Compound; Symmetry; System; observed; Functional; Result
Ga5N3O3; Pmm2, No. 25; -; -; HSE06; computed direct band gap 3.256 eV
FeO4; I-42m, No. 121; on the lattice of RuO4; -; GW (G0W0@HSE06); computed direct band gap 4.700 eV
Ta2O5; C2/m, No. 12; -; Ta2O5 (Amm2): band gap = 4.0 eV (powder, diffuse reflectance); B3LYP; "computed direct band gap 5.195 eV; 50th-percentile optical transition energy 9.692 eV"
SnZn4S3Se2; Imm2; -; -; optPBE-vdW; computed direct band gap 1.272 eV
ordered Ga0.875Al0.125Te0.125Se0.875; P3m1, No. 156; at 1 GPa; -; HSE06+D3; computed direct band gap 1.534 eV
KAlTe2; C2/c, No. 15; -; -; PBEsol; computed direct band gap 2.237 eV
Pb3MgS4; P4/mmm, No. 123; -; -; SCAN0; computed direct band gap 1.697 eV
C18H22As2O4; P-1, No. 2; -; -; rVV10; computed direct band gap 2.571 eV
Xe; Im-3m, No. 229; at 1 GPa; Xe (solid, Fm-3m) at ambient pressure: band gap = 9.32 eV (4.2 K, exciton absorption series limit); GW (G0W0@HSE06); "computed direct band gap 9.518 eV; 50th-percentile optical transition energy 13.11 eV"
Be2CuAlTe4; I-42m, No. 121; -; -; HSE06; "computed direct band gap 2.514 eV; Voigt–Reuss–Hill shear modulus 33.34 GPa; Young's modulus (Voigt–Reuss–Hill average) 83.35 GPa; elastic constant C11 86.85 GPa; elastic constant C12 40.82 GPa; elastic constant C13 39.69 GPa"
Pb3Zn4S5Se2; R3m, No. 160; -; -; HSE06; computed direct band gap 1.447 eV
chalcopyrite ZnGeP2; -; -1% biaxial strain in the (110) plane; unstrained ZnGeP2 (I-42d): smallest direct gap = 2.39 eV (300 K, reflectance spectra); revM06; computed direct band gap 3.186 eV
paraelectric LiTaO3; -; +6.75% shear strain between [0001] and [1-100]; unstrained LiTaO3 (R3c): smallest direct gap = 4.9 eV (298 K); HSE12s; computed direct band gap 4.938 eV
MgSb2O6; P-42_1m, No. 113; -; MgSb2O6 (P42/mnm): optical gap = 4.3 eV (powder, optical); HSE06; computed direct band gap 1.772 eV
ordered W0.75Mo0.25O3; I4mm, No. 107; +1% biaxial strain in the (110) plane; -; GW (G0W0@r2SCAN); computed direct band gap 1.132 eV
Al2Se3; Pna21; at 6 GPa; Al2Se3 (wurtzite, P63mc) at ambient pressure: band gap = 3.1 eV (298 K); PBE0; computed direct band gap 2.429 eV
Sr4As2O; I4mm; -; -; B3LYP; computed direct band gap 2.418 eV
SO3; P2_1/c, No. 14; -2% uniaxial strain along [001]; -; LDA; computed direct band gap 5.724 eV
RhBiSe; P2_13, No. 198; at 1.5 GPa; -; WC; computed direct band gap 0.703 eV
MgAl10O16; R3m, No. 160; +0.8% uniaxial strain along [1-100]; -; PBE0; computed direct band gap 7.431 eV
Cu2SnSe2Te; Imm2, No. 44; on the lattice of Cu2SnS2Te; -; HISS; computed direct band gap 1.157 eV
Pb2Zn5S7; R3m, No. 160; -; -; PBEsol+D3(BJ); computed direct band gap 0.747 eV
K2LiSb; Cmcm, No. 63; -; -; HSE06; computed direct band gap 1.549 eV
TlNO2; P3_121, No. 152; +2.4% biaxial strain in the (0001) plane; -; HSE06; "computed direct band gap 3.390 eV; E_strained − E_unstrained 1.039 meV atom⁻¹; average in-plane stress (tensile positive) 0.634 GPa"
CaPdCl6; R-3m, No. 166; on the lattice of SrPdCl6; -; r2SCAN+D3(BJ); computed direct band gap 0.857 eV
As5P; -; two-dimensional (2D) nanosheet, +3% biaxial strain in its plane; -; HSE06; computed direct band gap 0.937 eV
HfZrO4; P-4m2; +2.4% biaxial strain in the (001) plane; -; HSE06@PBE; computed direct band gap 5.894 eV
C2Cl4N3P; Cmcm; +1% biaxial strain in the (001) plane; -; SCAN+rVV10; computed direct band gap 4.176 eV
dolomite CaMgC2O6; R-3; -; -; DD-r2SCANH; computed direct band gap 10.30 eV
C18H10Cl2O2S2; P-1; at 8 GPa; C18H10Cl2O2S2 (P-1) at ambient pressure: optical gap = 2.08 eV (295 K, optical spectroscopy); HSE06+D3; computed direct band gap 1.748 eV
Ag2InF5; Cmcm, No. 63; -; -; GW (G0W0@HSE06); computed direct band gap 4.698 eV
ordered Al0.5Ga0.5NbO4; Cm, No. 8; -; -; PBE0; computed direct band gap 6.123 eV